First-principles data

CF5NS2 [P-1], under 1 GPa pressure / HSE06+D3(BJ) (remark: without LO-TO splitting) / highest Γ-point phonon frequency: 2015 cm⁻¹
BaSrHgAs2 [Cmc21], on the lattice of BaSrHgP2 / PET-OMat-S (machine-learned potential) (remark: without LO-TO splitting) / highest Γ-point phonon frequency: 175 cm⁻¹
delta′-niobium nitride, under biaxial strain of +0.5% in the (11-20) plane / PBEsol (remark: without LO-TO splitting) / highest Γ-point phonon frequency: 652 cm⁻¹
AgPtCu [P4/nmm] / PBEsol (remark: without LO-TO splitting) / highest Γ-point phonon frequency: 243 cm⁻¹
bismuth antimonate (BiSbO4) [I41/a], fixed BiVO4 cell / r²SCAN (remark: without LO-TO splitting) / highest Γ-point phonon frequency: 765 cm⁻¹; vs measured: unstrained BiSbO4 (C2/c): highest zone-centre phonon 783 cm⁻¹ (powder, Raman)
KLiSO4 [F-43m] / vdW-DF2 (remark: without LO-TO splitting) / highest Γ-point phonon frequency: 1020 cm⁻¹
CsH2I [Pmmn], under biaxial strain of +2.4% in the (001) plane / r²SCAN (remark: without LO-TO splitting) / highest Γ-point phonon frequency: 4341 cm⁻¹
CrCdInF6 [P312] / r²SCAN (remark: without LO-TO splitting) / highest Γ-point phonon frequency: 503 cm⁻¹